Cd2Hg2ZnSe3S2 (No. 8) by TM → calculated band gap E_g 0.2 eV
KNaPdSe2 (110) surface (No. 36), thickness t = 14.3 Å by HSE → calculated band gap E_g 0.2 eV
InBi (101) surface (No. 129), thickness t = 6.9 Å by HSE12+SOC → calculated band gap E_g 0.0 eV
Mg3La3Ir2Au (10-10) surface (No. 189), thickness t = 6.5 Å by HISS → calculated band gap E_g 0.0 eV
Rh5Cu (C2/m) by HSE → calculated band gap E_g 0.0 eV
ordered SrTe0.75S0.25 (No. 221) by HSE06@PBE → calculated band gap E_g 2.6 eV
SrCaSn (110) surface (No. 216), thickness t = 8.2 Å by SCAN → calculated band gap E_g 0.2 eV
ScCoFeGe2 (No. 119) by HISS → calculated band gap E_g 0.0 eV
Cs2SnBr4I2 (I4/mmm), (100) surface, 11.9 Å film by HISS → calculated band gap E_g 2.5 eV; vs expt.: Cs2SnBr4I2 (alloy, Fm-3m): band gap 1.63 eV (film, from diffuse reflectance spectra)
Ti2RuSi2, (100) slab, approximately 9 Å thick, indexed in the ordered unit cell, with Hf on the outermost Ti sites by rev-vdW-DF2 → calculated band gap E_g 0.0 eV
Ni2SeTe2 (P-1), (100) surface, 10.9 Å film by HSEsol → calculated band gap E_g 0.0 eV
La3Rh2In3 (No. 189) by HSE → calculated band gap E_g 0.0 eV